Simulation summary

PET-OMat-S (machine-learned potential) gives NaLaAuBi [F-43m, no. 216] a mean atomic volume of 28.2 A^3/atom. GGA-PBEsol gives CuNbO3 [C2/m, no. 12] a mean atomic volume of 13.8 A^3/atom. Measurements on CuNbO3 (C2/m) find a volume of 13.54 Å³/atom (diffraction). rev-vdW-DF2 predicts that BaSrSn2N4 [I-4] has a mean atomic volume of 18.2 A^3/atom. MS2 gives Ir (iridium) [R-3m, no. 166] a mean atomic volume of 14.0 A^3/atom. When Ir (Fm-3m) is measured, the volume is 14.15 Å³/atom (diffraction).